C10H10Fe (P21/c): theory against experiment

Highest zone-center phonon (calculated without LO-TO splitting)
- calculated, r²SCAN+D3(BJ): 3247 cm⁻¹
- calculated, HSE06+D3(BJ): 3278 cm⁻¹
- calculated, rVV10: 3162 cm⁻¹
- lab: 3105 cm⁻¹ (powder, 295 K, FTIR in KBr pellet)
- lab: 3101 cm⁻¹ (single crystal, 295 K, ATR-FTIR)